{"compound": "Pd5CuSn2", "space_group": "Pbam", "system": "neutral vacancy on the palladium sublattice (V(Pd)) (site 2 of 3), 32-atom supercell, referenced to the pure elements", "method": "hybrid DFT (HSE06)", "remark": "doubtful: it includes the strain energy of another functional's geometry", "ΔE_f [eV]": 1.41}
{"compound": "Pb3Se2Te", "space_group": "P2/m", "system": "neutral vacancy on the lead sublattice (V(Pb)) (site 4 of 4), 24-site supercell", "method": "DFT-PBEsol", "computed largest eigenvalue gap in the neighborhood of the Fermi level [eV]": 0.284, "computed HOMO-LUMO gap [eV]": 0.000}
{"compound": "(0 1 0) TiSn2 surface", "space_group": "Fddd", "system": "7.3-Å-thick slab", "method": "HSEsol", "E_vac − E_F [eV]": 4.18}
{"compound": "Cs4BeP2", "space_group": "R-3m", "method": "r2SCAN+SOC", "remark": "doubtful: it includes the strain energy of another functional's geometry", "formation energy [eV per atom]": -0.51}
{"compound": "ZnSnF6", "space_group": "R-3", "expt.": "volume = 13.55 Å³/atom (diffraction)", "method": "PET-MAD-S 1.6+D3(BJ) (machine-learned potential)", "mean atomic volume [Å³ per atom]": 12.8}
{"compound": "CdZnGe2As4", "space_group": "I-4", "method": "HSEsol", "computed bandgap energy [eV]": 0.81}
{"compound": "Sr2MgGa3Sn4", "space_group": "C222", "system": "bismuth substituting for tin (Bi(Sn)) (site 1 of 3), 1 of 12 replaced", "method": "vdW-DF-cx", "mean density of states in a window of roughly ±0.4 eV centred on E_F [states/eV per atom]": 0.347}
{"compound": "(1 0 0) HgZn4S3Se2 surface", "space_group": "Imm2", "system": "3.9-Å-thick slab", "method": "DFT (r2SCAN)", "VBM depth below vacuum [eV]": 5.92}
{"compound": "niobium(IV) sulfide", "system": "bismuth substituting for niobium (Bi(Nb)) in a sheet, 1 of 12 replaced", "method": "DFT-PBEsol", "E_vac − E_F [eV]": 5.48}
{"compound": "Ni2AuAl5", "space_group": "P2", "method": "DFT (r2SCAN)", "mean density of states in a window of roughly ±0.4 eV centred on E_F [states/eV per atom]": 0.289}
{"compound": "(10-10) MgScGa surface", "space_group": "P-62m", "system": "18.1-Å-thick slab", "method": "DFT (r2SCAN)", "E_vac − E_F [eV]": 3.53}
{"compound": "ScHf3C2S2", "space_group": "P3m1", "method": "DFT (r2SCAN)", "mean atomic volume [Å³ per atom]": 15.0}